Calculated properties

[PBEsol] TiCrNb2N4 (P3m1), at 2.5 GPa: density of states N(E) averaged over approximately E_F ± 0.2 eV = 0.453 states/eV per atom, spin polarisation near the Fermi level = -3.19 %, largest local spin magnetic moment μ_spin = 1.736 Bohr magnetons
[PET-MAD-S 1.6 (machine-learned potential)] alpha-B (R-3m), +1.5% uniaxial strain along [1-100]: V/N = 7 Å³ per atom; vs experimental value: unstrained B (R-3m): volume 7.32 Å³/atom (diffraction)
[PBEsol] Al₂AsBi (P4̄m2): elastic tensor component C44 = 35.57 GPa, VRH Poisson's ratio = 0.274, v_L (polycrystal) = 4.268 km/s, transverse acoustic velocity v_T in polycrystalline form = 2.381 km/s, elastic Debye temperature θ_D = 261.3 K
[PBEsol] Rb₂Sn₂O₅ (P4/mmm), +1.2% [100] uniaxial strain: density of states N(E) averaged over approximately E_F ± 0.2 eV = 0.119 states/eV per atom, energy relative to the unstrained structure = -0.025 meV atom⁻¹, uniaxial normal stress (compression negative) = 0.061 GPa